formula; symmetry; case; functional; remark; net moment [μB per atom]; experiment
titanium niobium molybdenum oxide (TiNbMo₂O₆); R3; -; DFT (r2SCAN); -; 0.30; -
MgVO2; C2/m; +2% uniaxial strain along [100], other dimensions held; LC-ωPBE; -; 0.00; -
intermetallic Mn₃Pt₂; P4/mmm; uniaxial strain ε = -1% along [100]; DFT (PBEsol); "not the ground state; doubtful"; 1.75; -
intermetallic Fe₄Ga₃; I4/mmm; -; MS-PBEl; -; 1.37; -
intermetallic Ti₂Cu₃Ga; R3̄m; fixed Sc₂Cu₃Ga cell; r²SCAN+D3(BJ)-ATM; -; 0.52; -
Gd3ScO; Pm-3m; +1.2% biaxial strain in the (001) plane; hybrid DFT (HSE06); not the ground state; 4.95; -
L12 FePd₃; Pm3̄m; under 7.5 GPa pressure; hybrid DFT (HSE06); -; 1.15; FePd3 (Cu3Au type, Pm-3m) at ambient pressure: saturation moment per atom 1 μB (approximate value)
PtMn; P4/mmm; +1.6% uniaxial strain along [001], other dimensions held; r²SCAN+rVV10; -; 0.00; -
intermetallic EuNi₃; R3̄m; -; hybrid DFT (HSE06); -; 2.08; -
Ba₂FeSbO₆; Fm3̄m; -; DFT (r2SCAN); not the ground state; 0.50; -
intermetallic CoPdNi₂; R3m; +2.4% equibiaxial strain in (0001); HISS; doubtful: the run may have ended in a false, metastable or unconverged electronic or spin state; 1.01; -
intermetallic FeNiZn₂; P4/mmm; -; DFT (r2SCAN); -; 0.63; -
MnPSe₄; P1̄; -; vdW-DF-cx; -; 0.36; -
iron silicide (Fe₂Si); P3̄m1; -; DFT (r2SCAN); doubtful; 0.67; -
α-O; C2/m; under 4.5 GPa pressure; Hartree-Fock; -; 1.00; -
MoIn2SbO8; Cmmm; -; DFT (PBEsol); not the ground state; 0.08; -
intermetallic Ta₂CrMn₃; R3̄m; -; vdW-DF-cx; -; 0.42; -
intermetallic Ti₂CuAl₃; R3̄m; -; DFT (PBEsol); -; 0.05; -
calcium rhodium oxide (CaRh₂O₆); P3̄1m; -; DFT (PBEsol); -; 0.21; -
magnesium chromium oxide (MgCrO₂); P4/mmm; -; DFT (PBEsol); not the ground state; 0.92; -
iron germanide (Fe₂Ge); P6₃/mmc; -; DFT (r2SCAN); -; 1.61; -
manganese rhenium iron boride (Mn₂ReFeB₄); Pm; -; DFT (PBEsol); -; 0.68; -
CrNbHfN3; Imm2; -; DFT (PBEsol); -; 0.32; -
intermetallic MnNi₃Ga₂; P3̄m1; -; hybrid DFT (HSE06); -; 1.01; -
Fe3Si; Fm-3m; -; BLYP; -; 1.29; net moment 1.2 μB/atom (roughly)
CuSeO₃; P1̄; under 4 GPa pressure; PBEsol+SOC; not the ground state; 0.20; CuSeO3 (Pnma) at ambient pressure: saturation moment per atom 0.16 μB (powder, SQUID magnetometry in 1 T)
L10 IrMn; P4/mmm; +2.25% uniaxial strain along [001], other dimensions held; PBEsol+SOC; -; 0.00; -
intermetallic RuPt₃Ni₂; P3m1; -; vdW-DF-cx; -; 0.31; -
intermetallic Mg₃Sc₄Ir; P4/mmm; -; hybrid DFT (HSE06); doubtful; 0.02; -
AgNi7; P4/mmm; on the lattice of AgCu7; vdW-DF-cx; -; 0.53; -
intermetallic MoCuNi₂; I4/mmm; fixed MoPtNi₂ cell; TM; -; 0.21; -
GdSnN; P4/nmm; at 2 GPa; DFT (PBEsol); -; 2.20; -